Calculated properties

WC run on TiFeCoNi (P4mm) finished: density of states within about 0.2 eV of the Fermi level = 0.897 states/eV per atom, mean Fermi velocity = 1.922 10⁵ m/s, spin polarisation near the Fermi level = -56.41 %, largest spin moment on one atom = 2.064 μB
optB86b-vdW run on NbV2MoSe6 (R3) (remark: doubtful: it includes the strain energy of another functional's geometry) finished: formation energy = -0.58 eV per atom
PBE0 run on GeSc4Te7 (P-3m1) finished: computed band gap = 1.82 eV
rSCAN run on TaMoS4 (P-6m2), +3% isotropic strain within the (0001) plane finished: density of states within about 0.2 eV of the Fermi level = 0.410 states/eV per atom
LDA run on face-centered cubic rhodium finished: elastic constant C44 = 223.6 GPa, Poisson's ratio (Hill average) = 0.257, longitudinal speed of sound in a polycrystal = 6.606 km/s, transverse speed of sound in a polycrystal = 3.776 km/s, elastic Debye temperature = 528.2 K; vs experiment: C44 = 184.1 GPa (single crystal, 300 K), Poisson's ratio = 0.27, longitudinal speed of sound = 6.194 km/s (298 K), transverse speed of sound = 3470 m/s, or 3.47 km/s, Debye temperature = 480 K (compiled low-temperature limit)
r²SCAN run on Be2SeSO2 (R3m) (remark: doubtful: it includes the strain energy of another functional's geometry) finished: formation energy = -0.67 eV per atom
GFN1-xTB (tight binding) run on Pb3HgSe4 (R-3m) (remark: without LO-TO splitting) finished: highest zone-center phonon = 201 cm⁻¹
PBEsol run on InAlSb2 (P-4m2) finished: density = 5.027 g/cm³, mean distance to the nearest neighbour = 2.716 Å, lattice constant a = 4.487 Å, lattice constant c = 6.323 Å, mean distance from the Sb site to its 4 nearest neighbours = 2.746 Å
rev-vdW-DF2 run on CsCl-type thallium iodide (Pm-3m) finished: bulk modulus = 21 GPa; vs experiment: TlI (Cmcm): bulk modulus = 17.1 GPa
PET-OMat-S (machine-learned potential) run on Mg2CdZn3O6 (Pmmm), -0.8% isotropic strain within the (001) plane finished: volume = 10.6 Å³ per atom
PBE+D3 run on Si2GeO6 (C222), +0.8% strain applied along the [100] axis finished: energy relative to the unstrained cell = 0.299 meV/atom, uniaxial stress, positive in tension = 0.840 GPa
PBE+U run on Li4Rh3CoO8 (P-1) finished: lattice constant a = 5.090 Å, lattice constant b = 5.276 Å, lattice constant c = 6.095 Å